Compound & Space group & Case & Method & Remark & Static εr & lab value \\
\hline
gallium mononitride (GaN) & R3m & +0.8% biaxial strain in the (0001) plane & DFT-PBEsol & - & 10.7 & unstrained GaN (wurtzite, P63mc): static permittivity = 9 \\
α-quartz GeO2 & P3121 & +1.5% biaxial strain in the (0001) plane & SG4 & - & 6.2 & unstrained GeO2 (P42/mnm): static permittivity = 14.5 (single crystal, in the basal plane, infrared reflectance) \\
HfSnO4 & C2/c & - & DFT-PBEsol & - & 22.8 & - \\
ordered Sc0.8Ga0.2N & Immm & - & DFT-PBEsol & doubtful & 72.4 & - \\